Simulation summary

When unstrained Li2O (Fm-3m) is measured, the volume is 8.18 Å³/atom (diffraction). Calculations on Li2O (Pnma) (+3% biaxial strain in the (100) plane) with HSE06 yield a V/N of 7.9 Å^3/atom.
Calculations on C6H2B2Cl2O4 (P-1) (at 1 GPa) with PBEsol+D3(BJ) (remark: doubtful) yield an average electron effective mass of 1.76 m_0.
With HSE06, we obtain for Y$_2$ZrN$_3$ (#164) a calculated band-gap energy of 0.00 eV.
Calculations on CdHfF6 (P4/mmm) with HLE17 (remark: doubtful: the smearing may have much effect on the result) yield a reflectivity at 589 nm of 2.514 %, a refractive index at 589 nm of 1.377 and a k (589 nm) of 0.000.
With PET-OMat-S+D3(BJ) (machine-learned potential), we obtain for AuS$_2$Cl (#20) a bulk elastic modulus of 19 GPa.
With LDA (VWN), we obtain for Hg$_2$ZnSe$_3$ (#164) a N(E) within ~0.2 eV of E$_F$ of 0.479 states/eV per atom.
Calculations on RuNi$_4$Al$_5$ (#123) (under uniaxial strain of +1.5% in the [001] direction, other dimensions fixed) with SevenNet-l3i5 (machine-learned potential) yield an elastic strain energy of 1.768 meV per atom and a uniaxial stress (tension positive) of 2.994 GPa.
With LDA, we obtain for an isolated sheet of Mo$_2$S$_2$SeTe (remark: doubtful) a valence band maximum below the vacuum level of 5.89 eV.
Calculations on H$_3$CdSI$_3$ (#1) with PET-MAD-S 1.6+D3(BJ) (machine-learned potential) yield a lowest zone-center optical phonon frequency (negative if imaginary) of 26.29 cm^-1.
With r2SCAN, we obtain for ordered Zr$_{0.5}$Ti$_{1.5}$B (#2) a V/N of 14.0 Å^3/atom.
With HSE06, we obtain for Rb$_3$TaCO$_8$ (#8) a calculated band-gap energy of 5.79 eV.
Calculations on Nb4InSnC2 (P-6m2) with HSE06 (remark: without LO-TO splitting) yield a top zone-centre optical mode of 652 cm^-1.
Calculations on ordered Cd$_{0.125}$Zn$_{0.875}$O (#156) (-2% (11-20) biaxial strain) with MACE-MPA-0 (machine-learned potential) yield a V/N of 12.7 Å^3/atom.
Calculations on Co$_2$Cu$_3$Ni$_3$ (#6) with r2SCAN yield a density of 9.186 g/cm3, a mean nearest-neighbour distance of 2.452 Å, a cell parameter a of 4.982 Å, a unit cell dimension b of 3.540 Å, a c of 5.457 Å and an angle β between the conventional lattice vectors a and c of 114.5 °.
Calculations on C$_6$H$_3$F$_3$ (#15) (6 GPa) with HSE06+D3(BJ) yield a lowest zone-center optical phonon frequency (negative if imaginary) of 55.63 cm^-1.
Calculations on Al6AsN5 (Cm) with PET-MAD-S 1.6 (machine-learned potential) yield a V/N of 12.1 Å^3/atom.